AlIr2Ti in P4/mmm, No. 123, neutral iridium monovacancy (VIr), simulation box of 32 atoms / r2SCAN meta-GGA / electronic density of states near the Fermi level (within about 0.4 eV): 0.361 states/eV per atom
ordered In0.5Al0.5P (100) surface in Pmn21, No. 31, film 8.0 angstroms in thickness / HSE06 hybrid DFT / calculated direct band gap: 2.806 eV [experiment: In0.5Al0.5P (zincblende random alloy, F-43m): smallest direct gap = 2.6 eV (film, low-temperature optical absorption)]
δ-TiN (110) surface, film 5.9 angstroms in thickness / GGA-PBEsol / WF: 3.4 eV [experiment: TiN (Fm-3m): work function = 4.6 eV]
Ga3PAsSb (11-20) surface in P3m1, No. 156, film 4.1 angstroms in thickness / PBEsol+D3 (remark: doubtful: it includes the strain energy of another functional's geometry) / surface energy σ: 0.7 J m-2
AlInB10As12 in Cm / GGA-PBE (remark: doubtful: it includes the strain energy of another functional's geometry) / formation energy: 0.1 eV/atom
ordered Si0.5Ge0.5 (100) surface in Pnma, No. 62, H-capped slab of thickness 13.1 Å / HSE06 hybrid DFT / calculated direct band gap: 1.230 eV
Li4NCl (11-20) surface in R-3m, No. 166, film 7.2 angstroms in thickness / DFT-LDA / electron affinity (EA): 2.3 eV
ordered In0.75Al0.25P0.75Sb0.25 in Amm2, No. 38 / GGA-PBE / mean atomic volume: 27 Å³ per atom
rock-salt AlN (001) surface, film 6.1 angstroms in thickness / rSCAN / ionisation energy: 5.1 eV [experiment: AlN (P63mc): ionisation energy = 9.5 eV (air-exposed epitaxial film, unchanged after sputter and anneal, synchrotron ARUPS)]
α-Al / GGA-PBE / lattice constant a: 4.044 Å / ρ: 2.709 g/cm3 / average nearest-neighbour interatomic distance: 2.860 Å / mean nearest-neighbour (NN) distance of aluminum for a coordination number of 12: 2.860 Å [experiment: a = 4.04 Å (fcc, 298 K), density = 2.7 g/cm³ (fcc)]
VSe2 in P-3m1, No. 164, free-standing 2D crystal, 1L nanosheet / vdW-DF-cx (remark: not the ground state) / magnetic moment per atom: 0.2 μ_B/atom
4H-SnS2, free-standing 2D crystal, 4-layer stack / HSE06@PBE / calculated direct band gap: 2.316 eV [experiment: bulk SnS2 (CdI2 type, P-3m1): smallest direct gap = 2.88 eV (single crystal, forbidden direct transitions, optical absorption)]